α-AlNaO2, +2.4% (0001) biaxial strain
functional: PBE+D3
cell volume per atom: 9.9 Å³/atom

Ga2Cr3W3 (#25)
functional: PET-OMat-S (machine-learned potential)
bulk modulus K: 203 GPa

GaRe3 (#63)
functional: r2SCAN
density: 17.61 g cm⁻³
mean nearest-neighbour (NN) spacing: 2.619 angstrom
a-axis lattice constant: 2.813 angstrom
lattice constant b: 11.35 angstrom
c: 7.429 angstrom
mean bond length between the Ga site and its 6 nearest neighbours: 2.644 angstrom

Co8NbTi3 (#115), uniaxial [110] strain of -2%
functional: PBEsol
electronic density of states near the Fermi level (within about 0.4 eV): 1.412 states/eV per atom
ΔE vs. the undeformed cell: 4.164 meV per atom
σ_uniaxial (tensile > 0): -5.449 GPa

TiMoN2 (P-6m2)
functional: r2SCAN
remark: doubtful: it includes the strain energy of another functional's geometry
formation energy from the elements: -1.12 eV per atom

Al2LuYO6 (#121), with the lattice vectors of LaLuAl2O6
functional: LDA
calculated smallest valence-to-conduction band gap at the same k-point: 3.633 eV

SnSi2O6 (#5), under an applied pressure of 9 GPa
functional: PBE0
calculated smallest valence-to-conduction band gap at the same k-point: 6.047 eV

2H-InAs
functional: revPBE
remark: doubtful
G_VRH: 23.90 GPa
aggregate Young's modulus Y (VRH): 61.10 GPa
ν_H: 0.278
Vickers hardness H_V from an empirical formula: 3.609 GPa
v_L (polycrystal): 3.855 km/s
S-wave velocity of the polycrystalline material: 2.137 km/s
lab value: InAs (F-43m): shear modulus 28 GPa, Young's modulus 74 GPa, Poisson's ratio 0.3, longitudinal speed of sound 4.2 km/s, transverse speed of sound 2.35 km/s; InAs (sphalerite, F-43m): Vickers hardness 3.3 GPa

ordered AlP0.875Sb0.125 (#160)
functional: MACE-MPA-0 (machine-learned potential)
cell volume per atom: 21.6 Å³/atom

Cd2AsI, sheet, on the lattice of Cd2AsBr
functional: PBE
remark: doubtful
electron affinity: 4.04 eV

Ag3Na2Cl5 (#12), -3% (100) biaxial strain
functional: PBEsol
longest Na–X distance (X = first-shell neighbor): 2.809 angstrom
(100) out-of-plane strain: 3.840 %

α-W2C (P-3m1)
functional: MACE-MPA-0 (machine-learned potential)
cell volume per atom: 12.6 Å³/atom

CSi2N4 (#11), under uniaxial strain of +2% in the [010] direction, other dimensions fixed
functional: GFN1-xTB (tight binding)
minimum optical phonon frequency ω_min at the Γ point (imaginary modes negative): 153.4 1/cm

ordered InP0.375As0.625 (#160)
functional: PBEsol
a-axis lattice constant: 4.252 angstrom
c: 83.25 angstrom
density: 5.296 g cm⁻³
mean nearest-neighbour (NN) spacing: 2.588 angstrom

scheelite-type NaO4I
functional: MS2
calculated smallest valence-to-conduction band gap at the same k-point: 2.684 eV

HfWTi2O8 (Cm), +1.5% uniaxial strain along [010]
functional: PBE
electronic density of states near the Fermi level (within about 0.4 eV): 0.334 states/eV per atom

ordered SnS0.75Se0.25, two-dimensional structure
functional: HSE06@PBE
calculated smallest valence-to-conduction band gap at the same k-point: 1.389 eV

NbTaK2S6 (#123)
functional: SevenNet-l3i5 (machine-learned potential)
formation energy from the elements: -0.96 eV per atom

Al7Co (#10)
functional: PET-OMAD-S (machine-learned potential)
cell volume per atom: 14.8 Å³/atom

SnKI2Br (#38)
functional: HSEsol
calculated energy gap: 0.93 eV

ordered WSe1.5Te0.5 (#44), -2.4% (010) biaxial strain
functional: PBE+D3(BJ)
remark: doubtful
m_e*: 0.40 m_e

ordered GaTe0.125Se0.875 (#156)
functional: PBE+D3(BJ)
directionally averaged hole effective mass (harmonic mean): 0.273 m_e

Ti8N5 (#115), +0.75% (100) biaxial strain
functional: LDA
electronic density of states near the Fermi level (within about 0.4 eV): 0.571 states/eV per atom

ordered ZnS0.5Se0.5 (#156), uniaxial [11-20] strain of -0.75%
functional: PET-OMat-S (machine-learned potential)
minimum optical phonon frequency ω_min at the Γ point (imaginary modes negative): 61.93 1/cm

rock-salt SnS (Fm-3m)
functional: SevenNet-l3i5 (machine-learned potential)
cell volume per atom: 25.0 Å³/atom
lab value: volume 24.39 Å³/atom (diffraction)

NbPb2ScO6 (#25)
functional: AM05
remark: doubtful
m_e*: 0.93 m_e

HInO2 (#31)
functional: PBEsol
remark: doubtful
directionally averaged hole effective mass (harmonic mean): 1.788 m_e

Nb2MgSr3O9 (#164), uniaxial [11-20] strain of +0.5%
functional: PBE
a-axis lattice constant: 5.706 angstrom
c: 6.996 angstrom
density: 5.177 g cm⁻³
mean nearest-neighbour (NN) spacing: 2.143 angstrom
distance from strontium to the closest atom in its first coordination shell: 2.825 angstrom
longest Sr–X distance (X = first-shell neighbor): 2.899 angstrom
lab value: unstrained Nb2MgSr3O9 (hexagonal perovskite, P-3m1): a = 5.638, c = 6.92 Å (ceramic, 298 K), density 5.378 g/cm³ (ceramic, X-ray density)

MoVS4 (P-6m2), +0.5% biaxial strain in the (0001) plane
functional: rev-vdW-DF2
electronic density of states near the Fermi level (within about 0.2 eV): 0.326 states/eV per atom
near-E_F spin polarization: -37.60 %
maximum local spin moment: 0.693 μ_B

VNb2N3 (#12), +2% (001) biaxial strain
functional: PBEsol
electronic density of states near the Fermi level (within about 0.4 eV): 0.311 states/eV per atom
ΔE vs. the undeformed cell: 15.51 meV per atom
average in-plane stress (tensile positive): 12.45 GPa

MgCuGe2O6 (R3), at 6 GPa
functional: PBEsol
calculated energy gap: 0.00 eV

VMnCoS4 (#74)
functional: PBE
electronic density of states near the Fermi level (within about 0.4 eV): 0.543 states/eV per atom
near-E_F spin polarization: 29.67 %
maximum local spin moment: 3.755 μ_B